Computed values

1. ScB3N4 (Pm, No. 6): PBEsol volume 8.1 Å³ per atom
2. Fr2CsH3 (I4/mmm, No. 139): r2SCAN volume 33.8 Å³ per atom
3. rhombohedral BaTiO3 (R3m, No. 160), at 15 GPa: LDA volume 11.4 Å³ per atom [observed: BaTiO3 (R3m) at ambient pressure: volume 12.84 Å³/atom (diffraction)]
4. Ge3Pb3C2 (R3m, No. 160): LDA volume 20.0 Å³ per atom